formula  symmetry  theory  volume per atom [Å3/atom]  experimental value
alpha-TiNI  Pmmn  r2SCAN+D3  20.8  volume = 20.68 Å³/atom (diffraction)
Sr2LaI7  P2_1/m  r2SCAN+rVV10  45.1  -
γ′-TiNi3  -  DFT (r2SCAN)  11.4  TiNi3 (P63/mmc): volume = 11.67 Å³/atom (diffraction)
Rb2PH2  Imm2  DFT (r2SCAN)  27.7  -
Sr2CaCd  P4/mmm  DFT (r2SCAN)  41.2  -
Co8RuS8  Fm-3m  DFT (r2SCAN)  13.9  -
Li3Zn4Fe3O10  Pm  r2SCAN+U  11.3  -
Lu3O4Cl  P4/mmm  hybrid DFT (HSE06)  16.2  -